DFT results

RbAgHfF6 (P-31c) by r2SCAN meta-GGA → average Rb Bader charge 0.94 e, average Ag Bader charge 0.80 e, average Hf Bader charge 2.90 e, average F Bader charge -0.77 e
Li2FeCrP2O8 (#11) by r2SCAN+U shifted to the HSE06 gap → long-wavelength refractive index 1.67, electronic dielectric constant 2.80, RI at 589 nm 1.69, birefringence in the long-wavelength limit 0.018, optical birefringence at 589 nm 0.019, Abbe number V_d 55
titanium ruthenium silicide Ti6RuSi2 (#189) by r2SCAN meta-GGA → bulk resistivity times mean free path along the axis where the product is largest 29.4 ×10⁻¹⁶ Ω m²
Nb3Rb2O5Cl7 (#15) by r2SCAN meta-GGA → first-neighbor distance r(Nb–O) 1.78 Å, first-neighbor distance r(Nb–Cl) 2.40 Å, first-neighbor distance r(Rb–Cl) 3.31 Å
gallium aluminum bromide GaAlBr4 (#52) by r2SCAN+rVV10 shifted to the HSE06 gap → n_a(589 nm) 2.05, index of refraction along b at a wavelength of 589 nm 2.02, refractive index for 589 nm light polarised parallel to the c-axis 2.01
La4Ni3Al16 intermetallic (#123) by r2SCAN meta-GGA → plasma frequency 2.86 eV, rms electron group velocity at E_F 4.59 ×10⁵ m/s, ρλ 30.1 ×10⁻¹⁶ Ω m², minimum plasma energy ħω_p 1.80 eV, largest intraband plasma frequency 3.27 eV, product of resistivity and electron mean free path along the most favourable axis 23.6 ×10⁻¹⁶ Ω m²
C13H9NO4 (#2) by r2SCAN+rVV10 → average C Bader charge 0.18 e, average H Bader charge 0.08 e, average O Bader charge -0.84 e, average N Bader charge 0.27 e
ZnLaGeO (#129) by r2SCAN meta-GGA → unscreened Drude plasma frequency ħω_p 3.91 eV, smallest principal Drude plasma energy ħω_p 1.08 eV, lowest plasmon energy 1.63 eV, spectral width of the transmission window above the plasmon 0.72 eV, solar absorptance α_s (opaque) 56 %, fraction of daylight transmitted by a 10-nm-thick film 60 %
Ca4S3Cl2 (#12) by r2SCAN+rVV10 → atomic volume 25.4 Å³/atom
CoIr5 (Amm2) by r2SCAN meta-GGA → shear elastic modulus 142 GPa, modulus of elasticity 375 GPa, negative ratio of transverse to axial strain 0.32, crystallographic density D_x 20.4 g/cm3, bulk modulus of elasticity 341 GPa, elastic anisotropy index Aᵁ 0.48
potassium neodymium promethium telluride K2NdPmTe4 (#10) by r2SCAN+rVV10 → b-axis electron effective mass 0.42 m0, m_e* (2° from [100]) 0.43 m0, electron effective mass m_e* at 2° from the (001) normal 0.72 m0
HgKAsCl6 (#149) by r2SCAN+rVV10 → ΔH_f -1.14 eV per atom
Ca4Pt2Ag (R-3m) by r2SCAN meta-GGA → first-neighbor distance r(Ca–Pt) 3.00 Å, first-neighbor distance r(Ca–Ag) 3.08 Å
SrZnAs2 (Pnma) by r2SCAN meta-GGA → ΔH_f -0.83 eV per atom
NiSn (Pbam) by r2SCAN meta-GGA → atomic volume 16.4 Å³/atom [experiment: volume = 16.26 Å³/atom (diffraction)]
niobium cobalt boride Nb2CoB2 (#71) by r2SCAN meta-GGA → lightness in the CIE L*a*b* color space 77, CIELAB a* -1, CIE 1976 b* coordinate 4, CIELAB chroma C* 4